DFT results

According to r2SCAN+rVV10, InFeF6 [R-3] (remark: not the ground state) has a calculated E_g of 2.67 eV.
According to HSE06, SnZnCo2 [Fm-3m] (+0.8% biaxial strain in the (110) plane) has a calculated E_g of 0.00 eV.
At the HSE06+D3 level, Y2O2BrI [P4mm] (+4.5% shear strain between [110] and [001]) shows a calculated E_g of 4.51 eV.
According to WC, RuMoV2 [P4/mmm] has a calculated E_g of 0.00 eV.
At the HSE06 level, Fe2YSiGe [I4mm] (remark: doubtful: it relaxed to a cell whose proportions differ from the given one's by over 8%) shows a calculated E_g of 0.00 eV.
At the r2SCAN+SOC level, antiperovskite AuCa3N (+2.4% uniaxial strain along [001], other dimensions held) shows a calculated E_g of 0.00 eV.
According to HSE06, LaLiTe2 [R-3m] has a calculated E_g of 1.69 eV.
At the PBEsol level, Al2In2PAs3 [C2/m] (+1.2% biaxial strain in the (001) plane) shows a calculated E_g of 0.00 eV.
According to r2SCAN, Ga2CuLiSe4 [I-42m] has a calculated E_g of 0.89 eV.
According to HSE06, Rh3CoS8 [R-3m] has a calculated E_g of 0.00 eV.
At the MGGAC level, SnNa2TeO6 [R3] (+2% uniaxial strain along [0001], other dimensions held) shows a calculated E_g of 3.77 eV.
According to HSE06, Ba2GeTe5 [Cm] (remark: doubtful) has a calculated E_g of 0.88 eV.
According to HSE06, ordered Ti0.5Zr0.5Zn [Fm-3m] has a calculated E_g of 0.00 eV.
At the SOGGA level, ordered Ta0.5Nb0.5C [P-6] shows a calculated E_g of 0.00 eV.
According to r2SCAN, AlGa2BN4 [P-42m] (+1.5% shear strain between [100] and [001]) has a calculated E_g of 3.37 eV.
At the M06-SX level, Al2GaP2As [P3m1] (+2.25% biaxial strain in the (0001) plane, other dimensions held) shows a calculated E_g of 2.16 eV.
At the DD-RSH-CAM level, B2AsP [P3m1] (1 + 1 superlattice) shows a calculated E_g of 1.70 eV.
According to HSE06, YLu5O9 [P31m] has a calculated E_g of 5.58 eV.
At the r2SCAN level, TiSnPtS6 [P3m1] (on the lattice of HfSnPtS6) shows a calculated E_g of 0.50 eV.
According to AM05, GaIn2AlS2Se4 [P1] has a calculated E_g of 1.22 eV.
At the HSE06 level, HfVCS [P-6m2] shows a calculated E_g of 0.00 eV.
Experimentally, SiO2 (phase not stated) has a band gap of 9.0 eV (300 K). According to LC-ωPBE, SiO2 (silica) [I4_1/amd] has a calculated E_g of 14.40 eV.
At the HSE06 level, AgY2NaSe4 [P2/m] (-2% uniaxial strain along [010]) shows a calculated E_g of 2.36 eV.
At the HSE06 level, CsNaGe2H6 [Pm] shows a calculated E_g of 3.08 eV.
Experiment gives unstrained SrCl2 (Fm-3m) a band gap of 7.5 eV (Cl K and L2). According to GW (G0W0@PBE), cubic strontium chloride (-3% biaxial strain in the (001) plane) has a calculated E_g of 7.59 eV.
At the HSE06 level, GaAl3N2As2 [Amm2] shows a calculated E_g of 0.00 eV.
According to HSE06, IrSi2 [Cmce] has a calculated E_g of 0.00 eV.
According to r2SCAN+SOC, Ag2MgSr3 [P4/mmm] has a calculated E_g of 0.00 eV.
At the PBEsol+SOC level, Na2AlInH8 [Amm2] shows a calculated E_g of 4.18 eV.
At the r2SCAN-L level, ScInAu2Se3S [P1] shows a calculated E_g of 1.17 eV.
According to HSE06, CdZn3Se2Te2 [Pm] has a calculated E_g of 1.51 eV.
At the PBEsol level, BaSe2S [Cc] shows a calculated E_g of 1.70 eV.